DFT results

BiTaS<sub>4</sub> [P-6m2, hexagonal] was studied in r2SCAN, where its average DOS within approximately ±0.2 eV of the Fermi level equals 0.699 states/eV per atom.
Within PBEsol, BaCaGa<sub>2</sub>Bi<sub>2</sub> [P2/m, monoclinic] is found to have an average DOS within approximately ±0.2 eV of the Fermi level of 0.358 states/eV per atom.
RbLaCuO<sub>3</sub> [Imm2, orthorhombic] (pressure: 6 GPa) was studied in PBEsol, where its average DOS within approximately ±0.2 eV of the Fermi level equals 0.148 states/eV per atom.
HfMoN<sub>2</sub> [P4/nmm, tetragonal] was studied in revPBE, where its average DOS within approximately ±0.2 eV of the Fermi level equals 0.639 states/eV per atom.
Within PBEsol, Co<sub>4</sub>ZnGe<sub>3</sub> [R3, rhombohedral] is found to have an average DOS within approximately ±0.2 eV of the Fermi level of 0.654 states/eV per atom, a spin polarisation near the Fermi level of -44.45 % and a maximum local spin moment of 0.561 μB.
Within PBE, Zn<sub>3</sub>CTe [P3m1, trigonal] is found to have an average DOS within approximately ±0.2 eV of the Fermi level of 0.185 states/eV per atom.
Within r2SCAN, Zr4C3N [Pm-3m] (on the lattice of Ti4C3N) is found to have an average DOS within approximately ±0.2 eV of the Fermi level of 0.167 states/eV per atom, a Voigt–Reuss–Hill shear modulus of 295.0 GPa, a VRH-averaged elastic modulus E of 759.2 GPa, a C<sub>11</sub> of 1271 GPa, a C<sub>12</sub> of 254.2 GPa and a C<sub>44</sub> of 201.6 GPa.
ZrTaNbN<sub>3</sub> [Imm2, orthorhombic] (+2.4% biaxial strain parallel to (001), zero out-of-plane strain) was studied in r2SCAN, where its average DOS within approximately ±0.2 eV of the Fermi level equals 0.348 states/eV per atom, its energy difference ΔE with respect to the unstrained lattice equals 26.26 meV/atom and its average in-plane stress (tensile positive) equals 15.16 GPa.
Within RPBE, PtNi<sub>3</sub>Ge<sub>4</sub> [P4/mmm, tetragonal] (pressure: 10 GPa) is found to have an average DOS within approximately ±0.2 eV of the Fermi level of 0.536 states/eV per atom.
HfPtGe [P-62m, hexagonal] (pressure: 2 GPa) was studied in LAK, where its average DOS within approximately ±0.2 eV of the Fermi level equals 0.285 states/eV per atom.
Ta<sub>2</sub>AuPd [Pmmm, orthorhombic] was studied in WC, where its average DOS within approximately ±0.2 eV of the Fermi level equals 0.617 states/eV per atom and its mean Fermi speed equals 5.500 10⁵ m/s.
Within PBEsol, Au<sub>3</sub>Zn<sub>3</sub>SnGe [Pm, monoclinic] is found to have an average DOS within approximately ±0.2 eV of the Fermi level of 0.308 states/eV per atom.
CsCoCl<sub>3</sub> [P6<sub>3</sub>/mmc, hexagonal] (ferromagnetic order) was studied in PBE, where its average DOS within approximately ±0.2 eV of the Fermi level equals 0.774 states/eV per atom, its spin polarisation near the Fermi level equals -99.96 % and its maximum local spin moment equals 2.442 μB. Measurements on CsCoCl3 (P63/mmc) find an ordered moment of 3.11 μB (for Co, extrapolated to 0 K, by neutron diffraction, on a single crystal).
Bi2RuScO6 [R3, rhombohedral] (lattice fixed to that of Bi2RuFeO6) was studied in LDA, where its average DOS within approximately ±0.2 eV of the Fermi level equals 0.442 states/eV per atom, its spin polarisation near the Fermi level equals -63.80 % and its maximum local spin moment equals 0.690 μB.
A sheet of HfSnSe4 (on the lattice of TiSnSe4) was studied in PBE, where its average DOS within approximately ±0.2 eV of the Fermi level equals 0.175 states/eV per atom.
Mg<sub>7</sub>Ti [P-6m2, hexagonal] (-0.75% isotropic strain within the (0001) plane) was studied in PBE, where its average DOS within approximately ±0.2 eV of the Fermi level equals 0.657 states/eV per atom, its spin polarisation near the Fermi level equals 8.39 %, its maximum local spin moment equals 1.019 μB, its energy difference ΔE with respect to the unstrained lattice equals 0.905 meV/atom and its average in-plane stress (tensile positive) equals -0.768 GPa.